Calculated properties

BLYP predicts that a neutral Ta-on-V antisite in TaVAl (Imma) (36-atom cell) has a density of states within about 0.4 eV of the Fermi level of 0.818 states/eV per atom. r2SCAN gives a neutral Pd-on-Zn antisite (site 3 of 3) in La2PdZn4Ga3 (P-4m2) (30-atom cell) a density of states within about 0.4 eV of the Fermi level of 0.419 states/eV per atom. r2SCAN+rVV10 predicts that a neutral Al antisite on the Cu site (Al$_\text{Cu}$) in TiCuAl (P$\bar{6}$m2, hexagonal) (simulation box of 36 atoms) has a density of states within about 0.4 eV of the Fermi level of 0.647 states/eV per atom. HSE06+D3(BJ) predicts that a neutral vacancy (V$_\text{I}$) (site 1 of 2) in iodine (I) (P2/c, monoclinic) (simulation box of 32 atoms) (remark: doubtful: a missing or small moment may come from starting with too little spin, or none) has a calculated widest gap near the Fermi level of 1.331 eV and a calculated gap between filled and empty levels of 0.000 eV. Experimentally, undoped I (Cmce) has a band gap of 1.3 eV. r2SCAN gives Co$_{4}$Ga$_{3}$Ge (R3, rhombohedral) a lattice constant a of 6.540 Å and a lattice constant c of 7.890 Å. evGW@r2SCAN gives Mo substituting for Si (Mo$_\text{Si}$) in tribarium silicate (Ba$_{3}$SiO$_{5}$) (I4/mcm, tetragonal) (1 of 4 replaced) (remark: doubtful) a calculated widest gap near the Fermi level of 2.339 eV. HSE06 predicts that ordered AlP$_{0.25}$As$_{0.75}$ (P3m1, trigonal) has a lattice constant a of 3.973 Å, a lattice constant c of 13.05 Å, a density of 3.384 g/cm³, a mean distance to the nearest neighbour of 2.424 Å and a shortest distance between two atoms of 2.382 Å. LDA predicts that Ca$_{2}$CdAsSb (Cmc2$_{1}$, orthorhombic) has a formation energy of -0.9 eV per atom. BEEF-vdW predicts that Mg substituting for Li (Mg$_\text{Li}$) in Rb$_{2}$LiCdF$_{6}$ (Fm$\bar{3}$m, cubic) (1 of 4 replaced) has a density of states within about 0.4 eV of the Fermi level of 0.663 states/eV per atom. AM05 gives cubic perovskite strontium ferrate(IV) (Pm$\bar{3}$m, cubic) a density of states within about 0.4 eV of the Fermi level of 0.250 states/eV per atom, a spin polarisation near the Fermi level of -33.74 % and a largest spin moment on one atom of 2.775 μB. Measurements on it find an ordered moment of 2.7 μB (perovskite, for Fe, 77 K, helical spin structure). r2SCAN predicts that the (11$\bar{2}$0) facet of Be$_{2}$Hf (P6/mmm, hexagonal) (3.8 Å slab) has a work function of 4.2 eV. PBEsol predicts that Au substituting for Ir (Au$_\text{Ir}$) in Hf$_{3}$Ir$_{2}$CuAl$_{3}$ (P31m, trigonal) (1 of 6 replaced) has a substitution energy of 0.9 eV. rMS-RPBEl predicts that a (110) slab of TiAg$_{2}$Al (film thickness ~8 Å) has a largest spin moment on one atom of 1.314 μB. r2SCAN gives Nb$_{2}$Te$_{3}$ (P2$_{1}$/m, monoclinic) a lattice constant a of 7.178 Å, a lattice constant b of 3.684 Å, a lattice constant c of 9.933 Å, a density of 7.472 g/cm³, a mean distance to the nearest neighbour of 2.762 Å and a β of the conventional cell of 105.8 °. r2SCAN gives a free-standing 2D crystal of silicon carbide (SiC) an ionization energy of 5.2 eV. TASK gives the (001) facet of Ca$_{2}$BN$_{2}$Cl (Pnma, orthorhombic) (13.4 Å slab) an ionization energy of 2.5 eV. SOGGA predicts that a (100) slab of ScFeSi (around 10 Å in thickness, indices relative to the ordered structure's axes, outermost Fe exchanged for Ni) has a magnetic moment of 0.1 μB per atom. PET-MAD-S 1.6 (machine-learned potential) predicts that neutral He in an interstitial position (He$_\text{i}$) in LaZr$_{8}$ (I4/mmm, tetragonal) (27-site supercell, μ_Zr at the Zr-rich limit) has a formation energy of 2.4 eV. r2SCAN predicts that Pd substituting for Ni (site 3 of 3) in CoNi4O8 (C2/m) (1 in 8) (remark: doubtful: two programs disagree under PBEsol) has a density of states within about 0.4 eV of the Fermi level of 0.306 states/eV per atom, a spin polarisation near the Fermi level of 54.08 %, a net spin moment of the cell of 6.001 μB and a largest spin moment on one atom of 1.482 μB. EAM (force field) predicts that Co$_{3}$Ni$_{5}$ (P2/m, monoclinic) has a bulk modulus of 180 GPa. PET-MAD-S 1.6 (machine-learned potential) gives ordered Ta$_{0.5}$Nb$_{2.5}$S$_{4}$ (Pm, monoclinic) a formation energy of -1.3 eV per atom. mBEEF predicts that the (110) surface of CaMgLaAg (P4mm) (10.6 Å film) (remark: doubtful: it includes the strain energy of another functional's geometry) has a surface energy of 0.7 J/m². PBEsol gives Al substituting for Pt (Al$_\text{Pt}$) in Cu3Au-type TiPt$_{3}$ (1 of 24 replaced) a density of states within about 0.4 eV of the Fermi level of 0.898 states/eV per atom. rVV10+SOC gives BaBePH (P3m1, trigonal) a lowest optical phonon at the zone centre (negative if imaginary) of 164.6 cm⁻¹.